HSE06 hybrid DFT gives rhombohedral Pd2RuSc4Zn (R-3m) (remark: without LO-TO splitting) a highest zone-center phonon of 258 cm-1.

DFT (PBEsol) predicts that tetragonal Al5IrPt4 (P4/mmm) has a lowest optical phonon at the zone centre (negative if imaginary) of 42.85 cm⁻¹.

r2SCAN meta-GGA gives rhombohedral O12RuSr8Ti (R-3) a magnetic moment of 0.09 μB/atom.

HSE06 hybrid DFT predicts that monoclinic BaFeLaO6Sb (Cm) has a theoretical band gap of 2.22 eV.

r2SCAN meta-GGA predicts that trigonal Al3B2InN6 (P3m1) (at 10 GPa) has a lattice constant a of 2.961 Å, a lattice constant c of 14.71 Å, a density of 4.479 g/cm³ and a mean distance to the nearest neighbour of 1.723 Å.

rSCAN gives cubic BiTe (bismuth monotelluride) (F-43m) (remark: doubtful) a density of states within about 0.2 eV of the Fermi level of 0.835 states/eV per atom and a mean Fermi velocity of 6.246 10⁵ m/s.

DFT (PBEsol) predicts that cubic Ca3CoO (Pm-3m) has a lowest optical phonon at the zone centre (negative if imaginary) of 102.2 cm⁻¹.

MACE-MPA-0 (machine-learned potential) gives Cr5Si (P-3m1) an elastic constant C44 of 94.10 GPa, a Poisson's ratio (Hill average) of 0.310, a longitudinal speed of sound in a polycrystal of 6.899 km/s, a transverse speed of sound in a polycrystal of 3.620 km/s and an elastic Debye temperature of 534.2 K.

HSEsol predicts that inverse Heusler AlCoMn2 (+1.8% shear strain between [110] and [001]) (remark: doubtful) has a magnetic moment of 0.50 μB/atom. As measured, unstrained AlCoMn2 (F-43m) has a saturation moment per atom of 0.5 μB (polycrystal, 5 K, SQUID magnetometry).

DFT (PBEsol) predicts that trigonal GaN2Sc (P3m1) (at 3 GPa) has a static dielectric constant of 12.7.

r²SCAN+rVV10 predicts that trigonal Ga2Ge2Te5 (P-3m1) (+1% biaxial strain in the (0001) plane) has a density of states within about 0.2 eV of the Fermi level of 0.318 states/eV per atom and a mean in-plane stress, positive in tension of 0.900 GPa.

TASK predicts that trigonal CdTe (cadmium(II) telluride) (P-3m1) has a theoretical smallest direct gap of 1.819 eV. When CdTe (sphalerite, F-43m) is measured, the band gap is 1.5 eV (at Γ).

HSE06 hybrid DFT gives orthorhombic TaTe4W (Cmm2) (on the lattice of WTiTe4) a density of states within about 0.2 eV of the Fermi level of 0.321 states/eV per atom.

MACE-MPA-0 (machine-learned potential) gives tetragonal Mn3TaV2 (P4/mmm) (remark: without LO-TO splitting) a highest zone-center phonon of 273 cm-1.

PET-OMat-S (machine-learned potential) gives hexagonal AlPdPrPt (P6_3mc) a formation energy of -1.00 eV/atom.

r²SCAN+rVV10 predicts that rhombohedral O6Si2SnZn (R3) has a volume of 12.6 Å³/atom.

optB88-vdW predicts that tetragonal AgCuF2Pb2S2 (P-4m2) has a volume of 18.3 Å³/atom.

SevenNet-l3i5 (machine-learned potential) gives tetragonal BaCuSn3 (I4mm) (remark: without LO-TO splitting) a highest zone-center phonon of 132 cm-1.

vdW-DF-C09 predicts that trigonal MnO6SrW (P312) has a magnetic moment of 0.33 μB/atom.

HSE06 hybrid DFT predicts that trigonal Al5As5InSb (P3m1) (at 4 GPa) has a theoretical smallest direct gap of 1.442 eV and a median energy of the optical transitions of 5.234 eV.

DFT (PBEsol) gives orthorhombic TiV4 (Fmmm) (on the lattice of TiNb4) a mean distance to the nearest neighbour of 2.616 Å and a mean distance from the V site to its first shell of neighbours of 2.919 Å.

PBE0@PBE gives monoclinic GaInMgO6Zn2 (Pm) (remark: doubtful: the step to a band edge, which was taken from another method's bands, may not hold here) a theoretical band gap of 3.45 eV.

HSE06 hybrid DFT gives CdAl2B6 (P6/mmm) a density of states within about 0.2 eV of the Fermi level of 0.080 states/eV per atom.

r2SCAN meta-GGA gives hexagonal CuDyPb (P6_3mc) a density of states within about 0.2 eV of the Fermi level of 1.604 states/eV per atom, a spin polarisation near the Fermi level of -92.53 % and a largest spin moment on one atom of 4.727 μB.

HSE06 hybrid DFT predicts that tetragonal AlCaGaNi2 (I-4m2) has a density of states within about 0.2 eV of the Fermi level of 0.410 states/eV per atom.

DFT (PBEsol) predicts that RuAl2B2 (P4/mbm) has a lowest optical phonon at the zone centre (negative if imaginary) of 146.2 cm⁻¹.

HSE06 hybrid DFT gives triclinic Al2As5BGa2 (P1) (P1 order with 53% unlike pairs) a density of 4.627 g/cm³, a mean distance to the nearest neighbour of 2.308 Å, a lattice constant a of 6.718 Å, a lattice constant b of 7.727 Å and a lattice constant c of 8.767 Å.

PET-OMat-S (machine-learned potential) predicts that monoclinic Se4SnTa2 (C2/m) has a bulk modulus of 55 GPa.

PET-MAD-S 1.6 (machine-learned potential) predicts that RaSrO4 (C2/m) (at 12 GPa) has a volume of 14.3 Å³/atom.

PET-MAD-S 1.6 (machine-learned potential) gives rhombohedral CdIn4Sb4Se (R3m) a formation energy of -0.32 eV/atom.

DFT (PBEsol) gives cubic CmPd3 (Pm-3m) a lattice constant a of 4.088 Å, a density of 13.77 g/cm³ and a mean distance to the nearest neighbour of 2.891 Å.

DFT (PBEsol) predicts that monoclinic GaSbO4 (gallium antimonate) (C2/m) (+1.5% shear strain between [010] and [001]) has an energy relative to the unstrained cell of 0.414 meV/atom and a shear stress of 0.663 GPa.